DFT-PBEsol run on rock-salt KBr (Fm-3m), at 6 GPa finished: mean atomic volume = 28.2 Å³/atom; vs expt.: KBr (Fm-3m) at ambient pressure: volume = 35.69 Å³/atom (diffraction)
DFT-PBEsol run on In2PN (R3m) finished: mean atomic volume = 20.1 Å³/atom
DFT-r2SCAN run on AlB2-type TiB2, -1.5% biaxial strain in the (0001) plane finished: mean atomic volume = 8.3 Å³/atom; vs expt.: unstrained TiB2 (P6/mmm): volume = 8.55 Å³/atom (diffraction)
DFT-PBEsol run on TaGa3 (I4/mmm) finished: mean atomic volume = 15.4 Å³/atom; vs expt.: volume = 16.05 Å³/atom (diffraction)
PET-OMat-S (machine-learned potential) run on TiNbCN (I41md) finished: mean atomic volume = 10.6 Å³/atom
DFT-PBEsol run on wurtzite InN (P63mc), at 1.5 GPa finished: mean atomic volume = 15.2 Å³/atom; vs expt.: InN (P63mc) at ambient pressure: volume = 15.39 Å³/atom (diffraction)
PBE+D3(BJ) run on brucite MgH2O2 (P-3m1) finished: mean atomic volume = 8.0 Å³/atom; vs expt.: volume = 8.15 Å³/atom (diffraction)
PET-MAD-S 1.6 (machine-learned potential) run on hexagonal ReB2, at 4 GPa finished: mean atomic volume = 9.0 Å³/atom; vs expt.: ReB2 (P63/mmc) at ambient pressure: volume = 9.08 Å³/atom (diffraction)
DFT-PBEsol run on rock-salt NaF (Fm-3m) finished: mean atomic volume = 12.4 Å³/atom; vs expt.: volume = 12.44 Å³/atom (303 K, diffraction)
rVV10 run on RbYS2 (R-3m) finished: mean atomic volume = 27.5 Å³/atom; vs expt.: volume = 26.95 Å³/atom (302 K, diffraction)
PET-OMAD-S (machine-learned potential) run on full-Heusler HfNi2Sn finished: mean atomic volume = 14.9 Å³/atom; vs expt.: volume = 15.19 Å³/atom (diffraction)
DFT-PBE run on fluorite-type PtGa2 (Fm-3m) finished: mean atomic volume = 18.1 Å³/atom; vs expt.: volume = 17.21 Å³/atom (diffraction)